DFT results

Within LDA, MnPtNi$_{6}$ (P4/mmm, no. 123) (pressurized to 5 GPa) is found to have a magnetization M of 0.80 Bohr magnetons per atom.
SrZrNi$_{2}$Sb$_{2}$ (R3m, no. 160) was studied in MACE-MPA-0 (machine-learned potential), where its cell volume per atom equals 22.9 Å3/atom.
Ta$_{2}$S$_{5}$ (Pmm2, no. 25) was studied in SevenNet-0 (machine-learned potential), where its cell volume per atom equals 22.6 Å3/atom.
Within LDA, MoAsI (R3m, no. 160) (-1% [1-100] uniaxial strain) is found to have a D(E) averaged from about 0.2 eV below to about 0.2 eV above E$_{F}$ of 0.243 states/eV per atom, an average band velocity magnitude at E$_{F}$ of 3.551 10⁵ m/s, a strain-induced change in total energy of 0.858 meV/atom and a longitudinal stress in uniaxial tension (+) or compression (−) of -1.457 GPa.
GeO$_{2}$ (I4$_{1}$/amd, no. 141) was studied in PBEsol (remark: without LO-TO splitting), where its maximum zone-center phonon frequency (no LO-TO splitting) equals 796 cm^-1. Experiment gives GeO2 (rutile, P42/mnm) a highest zone-centre phonon of 870 cm⁻¹ (B2g Raman).
VWSi$_{4}$ (Cmmm, no. 65) (-0.5% [100] uniaxial strain) was studied in r2SCAN, where its D(E) averaged from about 0.2 eV below to about 0.2 eV above E$_{F}$ equals 0.303 states/eV per atom, its strain-induced change in total energy equals 0.470 meV/atom and its longitudinal stress in uniaxial tension (+) or compression (−) equals -2.250 GPa.
Within PBEsol, Ge2Bi2Te5 (Cm) (-2% biaxial strain in the (100) plane) is found to have a cell volume per atom of 31.5 Å3/atom.
Within rev-vdW-DF2, CoAgTe$_{4}$ (P2/m, no. 10) ((001) plane strained biaxially by +1.5%) is found to have a D(E) averaged from about 0.2 eV below to about 0.2 eV above E$_{F}$ of 0.549 states/eV per atom, a strain-induced change in total energy of 2.913 meV/atom and a ⟨σ$_{∥}$⟩ (tension positive) of 1.262 GPa.
An atomically thin sheet of YCl$_{3}$ (in-plane strain: +1.5%, biaxial) was studied in LDA (VWN), where its electron effective mass equals 2.35 m_0.
Within PBE0@PBE, PbCl2-type SnCl$_{2}$ is found to have a calculated band-gap energy of 4.64 eV. Experimentally, it has a band gap of 3.9 eV (300 K, diffuse reflectance).
Within PBE, Cd$_{3}$N (P6$_{3}$22, no. 182) is found to have a cell volume per atom of 19.0 Å3/atom.
cubic PbHfO$_{3}$ (Pm-3m, no. 221) was studied in r2SCAN, where its cell volume per atom equals 14.0 Å3/atom. Experiment gives PbHfO3 (Pbam) a volume of 14.10 Å³/atom (100 K, diffraction).
RhCo4 (I4/mmm) was studied in MACE-MPA-0 (machine-learned potential), where its enthalpy of formation equals 0.05 eV atom⁻¹.
Within SevenNet-0 (machine-learned potential), SnSiO$_{4}$ (Cc, no. 9) is found to have a cell volume per atom of 22.0 Å3/atom.
Within SCAN, Hf2TiVN4 (Cmmm) (+2% biaxial strain in the (001) plane, other dimensions held) (remark: doubtful) is found to have a magnetization M of 0.19 Bohr magnetons per atom.
MgInAlO$_{4}$ (Imma, no. 74) was studied in r2SCAN, where its cell volume per atom equals 11.1 Å3/atom.
Within revTPSS, Mg$_{4}$PdZn (C2/m, no. 12) (+1% [010] uniaxial strain) is found to have a calculated band-gap energy of 0.00 eV.
Within rigid-ion Morse (force field), Sr2TiSnO6 (P4mm) (+2.25% biaxial strain in the (001) plane, other dimensions held) (remark: doubtful) is found to have a strain-induced change in total energy of 14.20 meV/atom and a ⟨σ$_{∥}$⟩ (tension positive) of 7.447 GPa.
Within PBEsol, Ga$_{3}$AlAs$_{2}$Sb$_{2}$ (Cm, no. 8) is found to have a lattice parameter a of 13.80 Å, a b-axis length of 4.171 Å, a c of 7.227 Å, a D$_{calc}$ of 5.103 g/cm3, a mean nearest-neighbour (NN) spacing of 2.505 Å and a β (conventional cell) of 100.0 deg.
Within PBEsol, α-Ga$_{2}$O$_{3}$ ((0001) plane strained biaxially by +0.8%) is found to have an out-of-plane strain normal to (0001) of -0.611 %.
LiNbO3-type TiMnO$_{3}$ was studied in PBEsol (remark: not the ground state), where its enthalpy of formation equals -2.43 eV atom⁻¹. Measurements on TiMnO3 (R-3) find a formation enthalpy of -1355.6 kJ/mol (298 K).
Within HSE06@PBE, an atomically thin sheet of W$_{2}$Se$_{3}$S (remark: doubtful) is found to have a CBM depth below vacuum of 3.02 eV.
LiAlW$_{2}$O$_{8}$ (P2, no. 3) was studied in PBE, where its lattice parameter a equals 4.588 Å, its b-axis length equals 5.655 Å, its c equals 4.899 Å, its D$_{calc}$ equals 6.920 g/cm3, its mean nearest-neighbour (NN) spacing equals 1.874 Å and its β (conventional cell) equals 90.26 deg.
Within PET-OMAD-S (machine-learned potential), GeSi$_{3}$ (R-3m, no. 166) (remark: without LO-TO splitting) is found to have a maximum zone-center phonon frequency (no LO-TO splitting) of 525 cm^-1. Measurements on Si0.75Ge0.25 (diamond-type random alloy, Fd-3m) find a highest zone-centre phonon of 502 cm⁻¹ (film, 300 K, Raman scattering).
Within HSE06, Sr$_{2}$ZrTiO$_{6}$ (Amm2, no. 38) is found to have a calculated band-gap energy of 4.40 eV.
Sn$_{3}$PtS$_{7}$Se (R3m, no. 160) was studied in PBE (remark: doubtful), where its ε$_{∞}$ (isotropic average) equals 7.899 and its orientationally averaged refractive index in the long-wavelength limit equals 2.811.
PbCdSeTe (R3m, no. 160) was studied in PET-MAD-S 1.6 (machine-learned potential), where its cell volume per atom equals 28.7 Å3/atom.
Within PBE+U, RbCo$_{2}$Ta$_{3}$O$_{10}$ (P4/mmm, no. 123) is found to have a magnetization M of 0.38 Bohr magnetons per atom.
WCu (P4/mmm, no. 123) ((001) plane strained biaxially by -3%) was studied in PBEsol (remark: without LO-TO splitting), where its maximum zone-center phonon frequency (no LO-TO splitting) equals 243 cm^-1.
Within LDA, Ca$_{2}$Br$_{3}$I (P-6m2, no. 187) is found to have an electron effective mass of 0.40 m_0.
Zn$_{2}$SiGeP$_{4}$ (Pc, no. 7) was studied in LDA, where its hole effective mass (harmonic mean over directions) equals 0.301 m_0.
Within r2SCAN, WSi$_{3}$C$_{4}$ (P3m1, no. 156) is found to have a cell volume per atom of 11.0 Å3/atom.